Computed values

Within vdW-DF-C09, ordered Mg₀.₄Hg₀.₄Zn₀.₂Te (I4̄m2) ((001) in-plane biaxial strain of +1%) is found to have a computed direct band gap of 0.673 eV.
ordered Hf₀.₇₅Zr₀.₂₅S₁.₇₅Se₀.₂₅ (P3m1) was studied in B3PW91, where its computed direct band gap equals 2.284 eV and its median energy of optical excitations equals 6.111 eV.
Within HSE06, LaTaN₂O (Fmmm) (under uniaxial strain of -1.5% in the [100] direction) is found to have a computed direct band gap of 1.655 eV, an E_strain of 3.571 meV/atom and a tension-positive uniaxial stress of -5.745 GPa. In experiments on unstrained LaTaN2O (alloy, Imma), the band gap is 2.0 eV (optical measurement).
MgIn₂GeN₄ (Pmm2) was studied in HISS, where its computed direct band gap equals 1.711 eV.
Within HSE06, Pb₇SSe₅Te (R3m) (under uniaxial strain of +1.5% in the [0001] direction) is found to have a computed direct band gap of 0.851 eV.
Within HSE06, ordered HgS₀.₂₅Se₀.₅Te₀.₂₅ (P4̄m2) (remark: doubtful: the k-mesh, or the interpolation on it, may be too coarse) is found to have a computed direct band gap of 0.155 eV.
Within r2SCAN+D3(BJ), C₁₀H₁₀O₄S₂ (P1̄) is found to have a computed direct band gap of 3.266 eV.
Sr₂Zn₂As₃ (C2/m) was studied in HSE06, where its computed direct band gap equals 0.775 eV.
SeO₂ (Pmc2₁) (at 2 GPa) was studied in r2SCAN+D3(BJ), where its computed direct band gap equals 4.321 eV.
GaBPAs (R3m) ((0001) in-plane biaxial strain of +2.4%) was studied in optB88-vdW, where its computed direct band gap equals 0.802 eV.
Within GW (G₀W₀@PBE), β-InSe ((0001) in-plane biaxial strain of +1%) is found to have a computed direct band gap of 0.857 eV. Measurements on unstrained InSe (P63/mmc) find a band gap of 1.34 eV (12 K, photoluminescence).
Sn₂ZrPbO₆ (P4mm) was studied in GW (G₀W₀@r2SCAN), where its computed direct band gap equals 3.374 eV.
SbSeO (I4/mmm) (on the lattice of BiSeO) was studied in HSE06, where its computed direct band gap equals 0.657 eV.
Within HSE06, Al₂Ga₃N₃As₂ (C2) (+3% equibiaxial strain in (001), other strain components zero) is found to have a computed direct band gap of 1.686 eV, an E_strain of 23.44 meV/atom and an average in-plane stress (tensile positive) of 8.209 GPa.
Se (C222₁) (-3% axial strain along [010] at fixed cross-section) was studied in HSE06+D3(BJ), where its computed direct band gap equals 2.003 eV and its directional harmonic mean hole mass ⟨1/m_h*⟩⁻¹ equals 0.791 m0. As measured, unstrained Se (P3221) has a smallest direct gap of 1.95 eV (at an unstated temperature). As measured, unstrained Se (trigonal, P3121) has a hole mass of 1.4 m_e (density-of-states).
Within HSE06, LuAlO₃ (R3m) (lattice parameters set to BiAlO₃ values) is found to have a computed direct band gap of 5.879 eV, a directional harmonic mean hole mass ⟨1/m_h*⟩⁻¹ of 1.002 m0 and a median energy of optical excitations of 11.13 eV.